SevenNet-l3i5 (machine-learned potential) gives face-centered cubic Mo a V/N of 16.1 Å^3/atom. In experiments on Mo (Im-3m), the volume is 15.58 Å³/atom (diffraction).
DFT-PBEsol gives YSc2InN4 [#10] a harmonic mean of the directional hole effective masses of 0.393 m_0, a modulus of rigidity (Hill average) of 125.4 GPa and an isotropic Young's modulus in the Voigt–Reuss–Hill (VRH) scheme of 308.4 GPa.
DFT-PBE gives YPbPS [P4/mmm] (+2.4% biaxial strain in the (001) plane) a V/N of 25.6 Å^3/atom.
PBE+U gives GdY4Zn5 [#123] a maximum local spin moment of 7.060 Bohr magnetons.
DFT-PBEsol predicts that PbZrO2Se [#123] (at 12 GPa) has a conduction-band effective mass of 0.11 m_0.
rigid-ion Morse (force field) predicts that ordered Mg0.5Zn0.5O [#156] ((0001) plane strained biaxially by +2%, remaining dimensions unchanged) has an E_strained − E_unstrained of 8.863 meV per atom and a mean in-plane stress (negative in compression) of 5.715 GPa.
DFT-PBEsol predicts that L12 Fe3Al has a density of 6.930 g/cm^3, a mean nearest-neighbour distance of 2.545 Å, a cell length a of 3.599 Å and a mean distance d_avg of the 12 nearest atoms from the Fe site of 2.545 Å. Experimentally, Fe3Al (Fm-3m) has a density of 6.7 g/cm³.
DFT-PBE predicts that ordered Zn0.5Cd0.5SnO2 [#38] has a formation energy of -1.07 eV per atom.
SevenNet-l3i5 (machine-learned potential) gives WHfCN [#123] (fixed TiHfCN cell) a C44 of 44.55 GPa, a ν (Hill average) of 0.370, a longitudinal sound speed in the polycrystalline material of 5.066 km/s, an isotropic aggregate V_S of 2.300 km/s and a Θ_D (elastic) of 344.7 K.
PW91 gives PtFe3 [P4/mmm] a net magnetic moment μ of 2.09 Bohr magnetons per atom. As measured, PtFe3 (Cu3Au (L1_2) type, ordered, Pm-3m) has a saturation moment per atom of 2.2 μB (extrapolated to 0 K, magnetization).
PBE+U predicts that Ca3YFeO6 [R-3c] has a maximum local spin moment of 4.220 Bohr magnetons.
DFT-PBEsol gives ordered ZnS0.625Se0.375 [#156] a conduction-band effective mass of 0.14 m_0.
DFT-r2SCAN gives a sheet of GeSe2 (+0.8% biaxial strain in its plane) an E_strained − E_unstrained of 1.495 meV per atom and an average in-plane stress σ_2D (+ tensile, − compressive) of 0.835 N/m.
DFT-PBE predicts that NbMn2 [#194] (uniaxially strained by -1.5% along [11-20]) has a net magnetic moment μ of 0.22 Bohr magnetons per atom.
DFT (LDA) gives rutile TiO2 a static dielectric constant ε_0 of 178.4. In the lab, TiO2 (P42/mnm) shows a static permittivity of 100 (rutile, ceramic).
DFT-PBE gives spinel CdGa2O4 [Fd-3m] a V/N of 11.9 Å^3/atom.